Computed values

According to r²SCAN, KNb(BO3)2 (R-3m, No. 166) has a net magnetization of 0.00 μ_B/atom.
According to DD-r²SCANH with spin-orbit coupling, 3R-MoSe2 (R3m, No. 160) has a DD-r2SCANH minimum direct gap minus fundamental gap of 0.36 eV.
According to GGA-PBE, La2GaGe2 (Cmcm, No. 63) has a mass per unit volume of 6.52 g cm⁻³, an energy above the convex hull of competing phases of 31 meV per atom, a cohesion energy of 4.48 eV atom⁻¹ and a N(E_F) of 0.57 per eV per atom.
At the r²SCAN+rVV10 level, PtF4 (Cmce, No. 64) shows a mass per unit volume of 7.71 g cm⁻³, an energy above the convex hull of competing phases of 72 meV per atom and a cohesion energy of 3.32 eV atom⁻¹. Measurements on PtF4 (Fdd2) find a density of 7.08 g/cm³.
According to r²SCAN, Cs2RbAu3 (P-3m1, No. 164) has a mass per unit volume of 6.94 g cm⁻³, an energy above the convex hull of competing phases of 13 meV per atom and a cohesion energy of 2.40 eV atom⁻¹.
According to HSEsol, CaMgPoTe (I212121) has an enthalpy of formation of -1.14 eV atom⁻¹.
According to GGA-PBE, Cs4NaInTe4 (I222, No. 23) has a mass per unit volume of 4.01 g cm⁻³, an energy above the convex hull of competing phases of -13 meV per atom and a cohesion energy of 2.57 eV atom⁻¹.
According to r²SCAN+rVV10, GdCl2 (P-3m1) has an enthalpy of formation of -2.43 eV atom⁻¹.
According to HSE, Ba2NdTaO6 (C2/m, No. 12) (remark: 4f levels left out) has a calculated E_g^dir of 5.28 eV.
According to r²SCAN, CoTiVS4 (P-1, No. 2) has a V/N of 16.4 Å³/atom.
At the r²SCAN+D4 level, ordered PSe0.5S0.5 (Ama2, No. 40) shows an enthalpy of formation of -0.09 eV atom⁻¹.
According to r²SCAN, thortveitite-type Mg2As2O7 has a net magnetization of 0.00 μ_B/atom.
At the r²SCAN+rVV10 level, Mn3Se2S (Cmcm, No. 63) shows a largest local moment of 4.28 μ_B, a saturation magnetization of 0.00 T and a lowest energy among non-FM spin configurations, referenced to FM of -205 meV per magnetic atom.
At the GGA-PBEsol level, BeF2 (I-4, No. 82) shows a V/N of 19.1 Å³/atom. When BeF2 (P6222) is measured, the volume is 12.43 Å³/atom (diffraction).
According to GGA-PBE, GdInBi (P4/nmm) has a V/N of 30.0 Å³/atom.
At the r²SCAN+rVV10 level, RbCuBr2Cl3 (C2/c, No. 15) shows a net magnetization of 0.00 μ_B/atom.
According to HSE06+D3, matlockite-type PbIF has a net magnetization of 0.00 μ_B/atom.
At the GGA-PBE level, BaCo2(AsO4)2 (P-1, No. 2) shows an enthalpy of formation of -1.43 eV atom⁻¹.
At the HSE level, Ra2LaReO6 (Fm-3m) shows an enthalpy of formation of -2.57 eV atom⁻¹.
According to r²SCAN+U, NaCrF3 (Pnma, No. 62) has a net magnetization of 0.00 μ_B/atom.
According to HSE, Y2Mg6S9 (P-31m, No. 162) has a calculated E_g^dir of 3.48 eV, a mass per unit volume of 3.02 g cm⁻³ and an energy above the convex hull of competing phases of 24 meV per atom.
At the r²SCAN level, the (0001) face of Li5Nd4LuSe2S8 (R-3m, No. 166) (remark: 4f levels left out) shows a valence band maximum below the vacuum level of 4.61 eV.
According to r²SCAN+rVV10, Th2SeS2 (Pnma, No. 62) (no spin) has an enthalpy of formation of -2.16 eV atom⁻¹.
According to HSE, AlSCl (Pmn21) has a calculated electronic band gap of 4.90 eV.
According to PBEsol+DMFT at 600 K, La2Cr2O3Se2 (I4/mmm, No. 139) (double counting: following, kelvin: 600) has a minimum of the magnetic-ion character at the VBM and at the CBM (DMFT, 0 if gapless or if the gap is set by a wide band) of 50 %.
At the r²SCAN level, Ba8NiSi (P4/nmm) shows a V/N of 53.4 Å³/atom.
At the r²SCAN level, YRh2Si2 (I4/mmm, No. 139) shows an enthalpy of formation of -1.19 eV atom⁻¹.
At the r²SCAN level, LuZn4 (I4/mmm, No. 139) shows an enthalpy of formation of -0.29 eV atom⁻¹.
According to r²SCAN, Sr3Sc2P4 (C2/c, No. 15) has a net magnetization of 0.00 μ_B/atom.
According to r²SCAN+rVV10, MnFe2S4 (Fd-3m, No. 227) has a net magnetization of 0.71 μ_B/atom.
At the GGA-PBE level, Sc2ZnGa (Fm-3m) shows a mass per unit volume of 4.97 g cm⁻³, an energy above the convex hull of competing phases of -21 meV per atom, a cohesion energy of 3.51 eV atom⁻¹ and a N(E_F) of 0.74 per eV per atom.
According to r²SCAN+rVV10, CuMnP2Se6 (C2, No. 5) has an enthalpy of formation of -0.32 eV atom⁻¹.